DFT results

Within DFT-PBEsol, tetragonal AgAl₄ in I4/mmm, #139 is found to have a resistivity from phonons at 300 K (in the basal plane) of 4.552 μΩ cm, a resistivity from phonons at 300 K (along c) of 8.295 μΩ cm, an electron-phonon coupling constant λ of 0.442 and an electrons' mean free path at 300 K of 14.42 nm.
Within DFT-PBEsol, IrO2 in P42/mnm (+1.6% biaxial strain in the (001) plane) is found to have a resistivity from phonons at 300 K (in the basal plane) of 7.688 μΩ cm, a resistivity from phonons at 300 K (along c) of 13.14 μΩ cm, an electron-phonon coupling constant λ of 0.164 and an electrons' mean free path at 300 K of 14.76 nm. In the lab, unstrained IrO2 (rutile, P42/mnm) shows a resistivity of 28 μΩ cm (single crystal, in the basal plane, 300 K, resistivity) and a resistivity of 49 μΩ cm (single crystal, along c, 300 K, resistivity).
AgAl3 in I4/mmm was studied in DFT-PBEsol, where its resistivity from phonons at 300 K (in the basal plane) equals 6.157 μΩ cm, its resistivity from phonons at 300 K (along c) equals 6.849 μΩ cm, its electron-phonon coupling constant λ equals 0.536 and its electrons' mean free path at 300 K equals 10.97 nm.
Within DFT-PBEsol, sudburyite (PdSb) in P6₃/mmc, #194 is found to have a resistivity from phonons at 300 K (in the basal plane) of 13.83 μΩ cm, a resistivity from phonons at 300 K (along c) of 15.93 μΩ cm, an electron-phonon coupling constant λ of 0.518 and an electrons' mean free path at 300 K of 7.615 nm.